brookite TiO2; GFN1-xTB (tight binding) (remark: without LO-TO splitting); highest-frequency Γ mode without LO–TO splitting: 743 1/cm [observed: TiO2 (rutile, P42/mnm): highest zone-centre phonon = 24.78 THz (B2g mode, Raman scattering)]
D022 VAl3 [I4/mmm], +2.4% biaxial strain in the (001) plane; DFT (PBEsol) (remark: without LO-TO splitting); highest-frequency Γ mode without LO–TO splitting: 355 1/cm
Mn6PbGeC2 [P4/mmm, tetragonal]; MACE-MPA-0 (machine-learned potential) (remark: without LO-TO splitting); highest-frequency Γ mode without LO–TO splitting: 541 1/cm
InTaO3 [R32]; CHGNet 0.3.0 (machine-learned potential) (remark: without LO-TO splitting); highest-frequency Γ mode without LO–TO splitting: 617 1/cm
CuPt-ordered In0.5Ga0.5P [R3m, rhombohedral]; DFT-LDA (remark: without LO-TO splitting); highest-frequency Γ mode without LO–TO splitting: 362 1/cm [observed: In0.5Ga0.5P (alloy, F-43m): highest zone-centre phonon = 372 cm⁻¹ (infrared transmission)]
wurtzite CuI; PBEsol+U (remark: without LO-TO splitting); highest-frequency Γ mode without LO–TO splitting: 147 1/cm [observed: CuI (zinc blende (gamma), F-43m): highest zone-centre phonon = 133.3 cm⁻¹ (single crystal, 10 K, first-order Raman scattering)]
In3PSb2 [Imm2, orthorhombic]; r²SCAN+D3(BJ) (remark: without LO-TO splitting); highest-frequency Γ mode without LO–TO splitting: 309 1/cm
MnP-type NiSi, uniaxially strained by +2.4% along [001]; r2SCAN meta-GGA (remark: without LO-TO splitting); highest-frequency Γ mode without LO–TO splitting: 415 1/cm [observed: NiSi (Pnma): highest zone-centre phonon = 398 cm⁻¹ (film, Raman scattering at room temperature)]
Li2InSn [Fm-3m, cubic], pressurized to 4 GPa; PET-OMAD-S (machine-learned potential) (remark: without LO-TO splitting); highest-frequency Γ mode without LO–TO splitting: 331 1/cm
SnPb2Se2Te [Immm]; MACE-MPA-0 (machine-learned potential) (remark: without LO-TO splitting); highest-frequency Γ mode without LO–TO splitting: 121 1/cm
BaCu2S2 [I4/mmm], +2% uniaxial strain along [100]; r2SCAN meta-GGA (remark: without LO-TO splitting); highest-frequency Γ mode without LO–TO splitting: 293 1/cm
h-MgO [P6_3/mmc, hexagonal]; DFT-LDA (remark: without LO-TO splitting); highest-frequency Γ mode without LO–TO splitting: 551 1/cm [observed: MgO (rocksalt, Fm-3m): highest zone-centre phonon = 396.5 cm⁻¹ (single crystal, 295 K, infrared reflectance)]
Ba2H3NO6 [P-62m, hexagonal]; DFT (PBEsol) (remark: without LO-TO splitting); highest-frequency Γ mode without LO–TO splitting: 3667 1/cm
Zn4GeSiO8 [I-4]; MACE-MPA-0 (machine-learned potential) (remark: without LO-TO splitting); highest-frequency Γ mode without LO–TO splitting: 836 1/cm
HgTe [F-43m, cubic], uniaxially strained by +1.6% along [110]; DFT (PBE) (remark: without LO-TO splitting); highest-frequency Γ mode without LO–TO splitting: 97 1/cm [observed: HgTe (zinc blende, F-43m): highest zone-centre phonon = 116 cm⁻¹ (film, 1.5 K, resonant Raman scattering)]
Al2GaSb2As [P3m1, trigonal]; PET-OMat-S (machine-learned potential) (remark: without LO-TO splitting); highest-frequency Γ mode without LO–TO splitting: 346 1/cm
TaWS4, atomically thin sheet, uniaxial strain of +1.5% in the sheet plane, transverse to the shortest primitive vector, no Poisson relaxation; MACE-MPA-0 (machine-learned potential) (remark: without LO-TO splitting); highest-frequency Γ mode without LO–TO splitting: 383 1/cm
LaAgOS [P4/nmm, tetragonal]; AM05 (remark: without LO-TO splitting); highest-frequency Γ mode without LO–TO splitting: 459 1/cm
Co2Ru2GeSi3 [Pm, monoclinic]; SevenNet-l3i5 (machine-learned potential) (remark: without LO-TO splitting); highest-frequency Γ mode without LO–TO splitting: 420 1/cm
NiAgAl2 [R-3m]; EAM (force field) (remark: doubtful: it relaxed to a cell whose proportions differ from the given one's by over 8%; without LO-TO splitting); highest-frequency Γ mode without LO–TO splitting: 279 1/cm
delafossite CuInO2 [R-3m]; MACE-MPA-0 (machine-learned potential) (remark: without LO-TO splitting); highest-frequency Γ mode without LO–TO splitting: 581 1/cm [observed: highest zone-centre phonon = 678 cm⁻¹ (3-layer polytype, powder, Raman)]
HfN [P6_3/mmc, hexagonal], uniaxially strained by +1.6% along [0001]; r2SCAN meta-GGA (remark: without LO-TO splitting); highest-frequency Γ mode without LO–TO splitting: 624 1/cm
FePd [Pm-3m, cubic]; DFT (PBEsol) (remark: not the ground state; without LO-TO splitting); highest-frequency Γ mode without LO–TO splitting: 188 1/cm
HfSn3O8 [Cmmm, orthorhombic], -1% (001) biaxial strain; DFT (PBE) (remark: without LO-TO splitting); highest-frequency Γ mode without LO–TO splitting: 746 1/cm
SnO, atomically thin sheet, ε_biax = +1% in plane; DFT (PBE) (remark: doubtful: the differences between the cells may be largely numerical noise or rounding; without LO-TO splitting); highest-frequency Γ mode without LO–TO splitting: 556 1/cm
NaCl-type InTe, (001)-plane biaxial strain: +1%, cell clamped out of plane; SevenNet-0 (machine-learned potential) (remark: without LO-TO splitting); highest-frequency Γ mode without LO–TO splitting: 50 1/cm
InGaSb2 [P3m1]; PET-MAD-S 1.6 (machine-learned potential) (remark: without LO-TO splitting); highest-frequency Γ mode without LO–TO splitting: 205 1/cm
B2 TiRu [Pm-3m, cubic], uniaxially strained by +3% along [001]; DFT (PBE) (remark: without LO-TO splitting); highest-frequency Γ mode without LO–TO splitting: 212 1/cm
Ga7BP8 [Pm, monoclinic]; GFN1-xTB (tight binding) (remark: without LO-TO splitting); highest-frequency Γ mode without LO–TO splitting: 499 1/cm
InPS3 [Immm, orthorhombic]; DFT (PBE) (remark: without LO-TO splitting); highest-frequency Γ mode without LO–TO splitting: 618 1/cm
PbCaHfSnO6 [F-43m, cubic]; MACE-MPA-0+D3(BJ) (machine-learned potential) (remark: without LO-TO splitting); highest-frequency Γ mode without LO–TO splitting: 825 1/cm
ZnSe [P4/nmm, tetragonal]; PBE+D3(BJ) (remark: without LO-TO splitting); highest-frequency Γ mode without LO–TO splitting: 244 1/cm [observed: ZnSe (zinc blende, F-43m): highest zone-centre phonon = 205 cm⁻¹ (powder, 300 K, Raman scattering)]